First-principles data

Crystal  Symmetry  System  Theory  Remark  Result  measured
CsKRb2Mg4P4  I4mm  +2% biaxial strain in the (100) plane  hybrid DFT (HSE06)  -  computed minimum direct band gap 2.123 eV  -
anti-ReO3 copper nitride  -  uniaxial strain ε = +1.5% along [111]  CAM-B3LYP  -  cell volume per atom 14 Å³ per atom  unstrained Cu3N (Pm-3m): volume 13.87 Å³/atom (diffraction)
In2Ga4PAs5  #25  uniaxial strain ε = -1.2% along [001]  DFT-PBEsol  without LO-TO splitting  ω_max(Γ) 356 cm⁻¹  -
monoclinic ZrO2  P21/c  -  DFT (r2SCAN)  without LO-TO splitting  ω_max(Γ) 748 cm⁻¹  highest zone-centre phonon 757 cm⁻¹ (monoclinic, highest Raman-active mode, Raman spectroscopy)
CuGaTeSe  #9  -  DFT-PBEsol  -  G_H 28.36 GPa; isotropic Young's modulus in the Voigt–Reuss–Hill (VRH) scheme 73.93 GPa; maximum phonon frequency at Γ (simulation cell) 233.2 cm⁻¹; E_mix (ref. CuGaSe2 and CuGaTe2, both I-42d) 11.36 meV per atom; VRH Poisson's ratio 0.303; polycrystalline longitudinal sound velocity 4.139 km/s  -
ZnSb2  #98  -  optB88-vdW  -  computed band-gap energy 0.0 eV  -
chalcopyrite zinc silicon phosphide  -  -  GAM  -  cell volume per atom 19 Å³ per atom  -
L12 Pt3Pb  Pm-3m  -  DFT (LDA)  without LO-TO splitting  ω_max(Γ) 162 cm⁻¹  -